Formula & Space group & Case & experiment & Method & Remark & Result \\
\hline
Au$_2$MgGeS$_4$ & I$\bar{4}$2m & - & - & MACE-MPA-0 (machine-learned potential) & - & lowest optical phonon frequency at Γ (imaginary shown as negative) -29.90 cm⁻¹ \\
Ti$_3$TaCo$_{12}$ & R$\bar{3}$m & - & - & SevenNet-0 (machine-learned potential) & - & mean atomic volume 11.8 Å³/atom \\
GeSi$_5$ & P3m1 & +1% uniaxial strain along [0001] & - & PBE & - & hole eff. mass (directional harmonic avg.) 0.192 m_0; strain energy E$_s$ 1.092 meV per atom; applied uniaxial stress (σ > 0 for tension) 1.687 GPa \\
LiScAuSn & F$\bar{4}$3m & - & - & r²SCAN & - & calculated band gap 0.00 eV \\
Mo$_3$C$_2$Si & P6$_3$/mmc & - & - & PW91 & - & electronic DOS in a window of about ±0.4 eV centered on the Fermi energy 0.674 states/eV per atom \\
antifluorite dimagnesium stannide & - & +4.5% shear strain between [001] and [110] & - & PBE & - & mean nearest-neighbour (NN) spacing 2.911 Å; min. Mg–1NN distance 2.911 Å; maximum first-shell Mg–neighbour separation r$_{max}$ 2.990 Å \\
HfO2 & P42/nmc & -1.5% biaxial strain in the (001) plane & unstrained HfO2 (monoclinic, P21/c): highest zone-centre phonon 774 cm⁻¹ (highest Raman-active mode, Raman spectroscopy) & PBEsol & without LO-TO splitting & maximum zone-center phonon frequency (no LO-TO splitting) 706 cm⁻¹ \\
elemental phosphorus & - & ultrathin sheet & - & PBE & - & ionization energy 5.05 eV \\
Ag3AuI4 & P3m1 & - & - & PBE+D3 & - & calculated lowest direct band-gap energy E$_{dir}$ 1.008 eV \\
wurtzite CdSe & P63mc & - & shear modulus 15.29 GPa (polycrystal, 295 K, from pulse-echo speeds of sound), Young's modulus 50 GPa, C11 70.46 GPa (hexagonal, single crystal, 298 K), C12 45.16 GPa (hexagonal, single crystal, 298 K), C13 39.3 GPa (at room temperature, on a single crystal) & r²SCAN+D3(BJ) & - & modulus of rigidity (Hill average) 14.36 GPa; modulus of elasticity (Hill average) 39.54 GPa; elastic stiffness c11 73.79 GPa; elastic stiffness c12 46.74 GPa; elastic stiffness c13 39.61 GPa \\
Gd$_3$Ir$_6$In$_5$ & Immm & - & - & PBE+U & - & mean atomic volume 20.9 Å³/atom \\
AlB$_3$N$_3$Sb & Pmm2 & - & - & HSE06 & - & calculated band gap 0.00 eV \\
wurtzite cadmium(II) sulfide & - & - & C44 14.89 GPa (quoted from Bolef et al.) & Stillinger-Weber (force field) & - & elastic stiffness c44 39.02 GPa \\
Hf$_2$NbTi$_2$C$_5$ & Imm2 & -1% biaxial strain in the (001) plane & - & r²SCAN & - & mean atomic volume 11.1 Å³/atom \\
bcc metallic lead & - & - & - & PBEsol & - & electronic DOS in a window of about ±0.2 eV centered on the Fermi energy 0.576 states/eV per atom; Fermi-surface average of v$_F$ 13.47 10⁵ m/s \\
Ba$_2$MgBr$_6$ & P$\bar{3}$m1 & - & - & BLYP+D3(BJ) & doubtful: it includes the strain energy of another functional's geometry & E$_{form}$ -2.44 eV/atom \\
SnBi$_2$Te$_4$ & - & ultrathin sheet & - & PBEsol & without LO-TO splitting & maximum zone-center phonon frequency (no LO-TO splitting) 146 cm⁻¹ \\
Ta$_2$Mo$_3$CN$_4$ & P3m1 & - & - & PET-OMat-S (machine-learned potential) & - & lowest optical phonon frequency at Γ (imaginary shown as negative) 73.77 cm⁻¹ \\
Pb$_2$SnTiO$_6$ & P4/mmm & - & - & PBE0 & - & calculated band gap 3.75 eV \\
rutile germanium oxide & P4$_2$/mnm & at 4.5 GPa & - & RPBE+U & - & hole eff. mass (directional harmonic avg.) 1.341 m_0 \\
zirconium mononitride & P6$_3$/mmc & - & - & r²SCAN & - & lowest optical phonon frequency at Γ (imaginary shown as negative) 174.8 cm⁻¹ \\
Zr$_3$TiN$_2$ & Pm & - & - & LDA & - & mean atomic volume 14.6 Å³/atom \\
Bi$_3$InSe$_3$Te$_3$ & - & ultrathin sheet & - & PBE & - & calculated band gap 0.75 eV \\
Pt$_2$Ni$_2$SiGe$_3$ & Pm & - & - & PBEsol & - & electronic DOS in a window of about ±0.2 eV centered on the Fermi energy 0.345 states/eV per atom \\